DFT results

Q: What does GGA-PBEsol give for FePd2Pt in Pmmm, no. 47?
A: The mean atomic volume is 14.1 A^3/atom.

Q: What does GGA-PBE give for Sr2TaO2S2 in Imm2, no. 44?
A: The mean atomic volume is 20.0 A^3/atom.

Experimentally, unstrained TiO2 (P42/mnm) has a volume of 10.38 Å³/atom (diffraction).
Task: estimate the PBE+U result for TiO2 in Fd-3m (+1.5% biaxial strain in the (001) plane).
Answer: mean atomic volume 25.7 A^3/atom

Task: estimate the PET-OMat-S+D3(BJ) (machine-learned potential) result for Cd3ZnSe2Te2 in Cm, no. 8 (-2% [001] uniaxial strain).
Answer: mean atomic volume 29.7 A^3/atom